Computed values

compound & space group & case & method & atomic volume [Å³ per atom] & experimental value \\
\hline
rhombohedral In$_{3}$Al$_{2}$P$_{3}$As$_{2}$ & R3m, rhombohedral & - & PBEsol & 24.4 & - \\
cubic Si$_{3}$GeC$_{4}$ & P$\bar{4}$3m, cubic & - & AM05 & 10.7 & - \\
orthorhombic NiCu$_{5}$Sn$_{2}$ & Amm2, orthorhombic & - & PBEsol & 13.5 & - \\
CdZn3SeTe3 & R3m & at 2 GPa & BEEF-vdW & 29.0 & - \\
orthorhombic Cs$_{2}$Sn$_{2}$Cl$_{5}$I & Amm2, orthorhombic & - & LDA & 34.0 & - \\
Hf2Ti2N4SO & Amm2 & - & SCAN+rVV10 & 16.7 & - \\
wurtzite zinc telluride & P6$_{3}$mc, hexagonal & uniaxial [11$\bar{2}$0] strain of -0.75% & Stillinger-Weber (force field) & 28.3 & unstrained ZnTe (P63mc): volume 27.59 Å³/atom (diffraction) \\
orthorhombic barium zirconium selenide (BaZrSe$_{3}$) & Cmmm, orthorhombic & - & MACE-MPA-0 (machine-learned potential) & 29.5 & - \\
hexagonal MgRhZn & P$\bar{6}$2m, hexagonal & - & PET-MAD-S 1.6 (machine-learned potential) & 15.9 & - \\
ScZrRuPt & F-43m & - & MS2 & 17.3 & - \\
trigonal Si$_{3}$Ge$_{2}$Sn & P3m1, trigonal & - & PBEsol & 23.1 & - \\
η-AuSn4 & Ccce & +1.6% biaxial strain in the (010) plane & AM05 & 25.6 & unstrained AuSn4 (Aea2): volume 24.84 Å³/atom (diffraction) \\
MgTiGa6 & P4/mmm & - & r²SCAN+D3(BJ) & 15.9 & - \\
tetragonal aluminium thiophosphate (AlPS$_{4}$) & I$\bar{4}$, tetragonal & (001) biaxial strain, ε = +1.5% & LDA & 21.0 & unstrained AlPS4 (P222): volume 23.99 Å³/atom (diffraction) \\
trigonal SnGe$_{8}$Si$_{3}$ & P3m1, trigonal & - & HSE06 & 23.1 & - \\
hexagonal scandium monoantimonide (ScSb) & P6$_{3}$/mmc, hexagonal & - & HSE06 & 25.8 & ScSb (Fm-3m): volume 24.87 Å³/atom (diffraction) \\
trigonal LN & - & uniaxial [0001] strain of -1.2% & r2SCAN & 10.5 & unstrained LiNbO3 (R3c): volume 10.62 Å³/atom (300 K, diffraction) \\
AgPd5Al4 & P4/mmm & - & r2SCAN & 14.6 & - \\
rhombohedral Bi$_{3}$SbSe$_{2}$Te$_{4}$ & R3m, rhombohedral & uniaxial [1$\bar{1}$00] strain of +1.5% & PET-OMat-S+D3(BJ) (machine-learned potential) & 31.7 & - \\
tetragonal YScV$_{2}$O$_{8}$ & I$\bar{4}$, tetragonal & (001) biaxial strain, ε = -0.75% & PBEsol & 10.9 & - \\
orthorhombic GeSi & Iba2, orthorhombic & - & HSE06 & 19.5 & - \\
rhombohedral Cs$_{2}$TeN$_{2}$ & R$\bar{3}$m, rhombohedral & - & MACE-MPA-0 (machine-learned potential) & 34.5 & - \\
rhombohedral SrCa$_{3}$Ag$_{6}$Al$_{2}$ & R3m, rhombohedral & - & PBEsol & 21.3 & - \\
β-tellurium(VI) oxide & - & - & PBEsol & 11.8 & volume 11.27 Å³/atom (diffraction) \\